DFT results

compound; space group; method; formation enthalpy [eV per atom]; measured
orthorhombic MgCs2Br2Cl2; Pnma; HSEsol; -1.99; -
cubic intermetallic TiVNiBe; F-43m; r²SCAN; -0.21; -
rhombohedral lithium calcium nitride LiCaN; R-3m; r²SCAN; -0.67; LiCaN (Pnma): formation enthalpy = -217 kJ/mol (powder, high-temperature oxide melt drop solution calorimetry)
U11N9; C2/m; r²SCAN; -1.32; -
tetragonal manganous oxide; P42/mnm; r²SCAN; -1.87; MnO (Fm-3m): formation enthalpy = -385.2 kJ/mol (powder, tabulated thermochemical value)
orthorhombic Fe2RbSbTe2; Cmcm; GGA-PBE; -0.24; -
Ta3Mo2Ga3C; P63/mcm; GGA-PBE; -0.34; -
monoclinic intermetallic Cs4AuInSn3; Cc; GGA-PBE; -0.33; -